Computed values

In₂SbSe [P4/mmm] by HSE06 → DOS within ~0.2 eV of EF 0.295 states/eV per atom, average vF 10.07 10⁵ m/s
Sc₄SiGeS₂ [I-4m2] by SCAN+rVV10 → theoretical Eg 0.00 eV
reidite-type hafnium orthosilicate, -2.4% biaxial strain parallel to (110) by PBEsol → lowest zone-centre optic mode frequency (negative when imaginary) 149.9 cm-1, average ε∞ 4.371, n∞ (orientational average) 2.091 [measured: unstrained HfSiO4 (phase not stated): electronic permittivity = 3.8]
RbNaAuBi [Ama2] by PBEsol → mean atomic volume 32.7 A^3/atom
infinite-layer CaCuO₂, +3% biaxial strain parallel to (100) by HSE06 → mean atomic volume 12.2 A^3/atom
LuMo₂Si₂ [I4/mmm] by r2SCAN → ΔHf -0.48 eV atom⁻¹
BaAsH [P2₁/m] by HSE06 → mean atomic volume 26.4 A^3/atom
Sr2InSi [Amm2] by HSE06 → compression modulus 37 GPa
CaZnOS (calcium zinc oxysulfide) [P6₃mc], -0.75% axial strain in the [11-20] direction by r2SCAN+D3(BJ) → lowest zone-centre optic mode frequency (negative when imaginary) 72.87 cm-1, average ε∞ 4.452, n∞ (orientational average) 2.110
AgTi₂As₃ [P-4m2] by PET-OMat-S (machine-learned potential) → ΔHf -0.42 eV atom⁻¹
Lu₆Al₂O [Fm-3m] by HSE06 → compression modulus 69 GPa
FeCr₂S₄ (iron chromium sulfide) [C2/m], -2.4% biaxial strain parallel to (001) by PBEsol (remark: without LO-TO splitting) → maximum zone-center phonon frequency (no LO-TO splitting) 464 cm-1 [measured: unstrained FeCr2S4 (cubic spinel, Fd-3m): highest zone-centre phonon = 380 cm⁻¹ (single crystal, FIR reflectivity)]
CaAl₂Te₄ [P4/nbm], +1% (001) biaxial strain, out-of-plane dimension fixed by PBEsol (remark: doubtful) → average ε∞ 8.579, n∞ (orientational average) 2.929
Ca₂HfSe₄ [I4/mmm] by PBEsol → mean atomic volume 27.1 A^3/atom
TiMoIr₃Co₃ [P-4m2] by PBEsol → lowest zone-centre optic mode frequency (negative when imaginary) 117.2 cm-1, e-ph resistivity at 300 K (I ∥ ab) 13.02 uOhm cm, ρc (phonon-limited, 300 K) 19.99 uOhm cm, total EPC strength λ 0.214, electron mean free path λ (300 K) 9.354 nm
CaC2-type lanthanum dicarbide by r2SCAN (remark: without LO-TO splitting) → maximum zone-center phonon frequency (no LO-TO splitting) 1689 cm-1
rhombohedral BiAlO3 [R3c] by r2SCAN+D3(BJ)-ATM (remark: without LO-TO splitting) → maximum zone-center phonon frequency (no LO-TO splitting) 750 cm-1
ordered Mg₀.₇₅Hg₀.₂₅S [P-43m] by MACE-MPA-0 (machine-learned potential) → lowest zone-centre optic mode frequency (negative when imaginary) 58.46 cm-1
NaLiSn₂Br₆ [R3] by PBEsol → hole effective mass (harmonic mean over directions) 0.803 m₀, G_Hill 5.06 GPa, E_Hill 13.87 GPa, elastic modulus C11 23.37 GPa, elastic modulus C12 16.42 GPa
Cs₂PuCl₆ (dicesium plutonium hexachloride) [P-3m1], +0.8% biaxial strain parallel to (11-20) by PET-OMat-S (machine-learned potential) (remark: without LO-TO splitting) → maximum zone-center phonon frequency (no LO-TO splitting) 279 cm-1
CaZr₂Pt₂ [I4/mmm] by PBEsol → theoretical Eg 0.00 eV
wurtzite-stannite MgCu₂SiS₄ by HSE06 → mean atomic volume 19.0 A^3/atom [measured: volume = 18.83 Å³/atom (293 K, diffraction)]
Ni₆GaAs [P4/mmm] by r2SCAN (remark: doubtful) → e-ph resistivity at 300 K (I ∥ ab) 44.81 uOhm cm, ρc (phonon-limited, 300 K) 48.42 uOhm cm, total EPC strength λ 0.153, electron mean free path λ (300 K) 5.829 nm
Mo₃SSe₄Te [Cm], -1.2% biaxial strain parallel to (100) by PET-OMat-S+D3(BJ) (machine-learned potential) → mean atomic volume 19.9 A^3/atom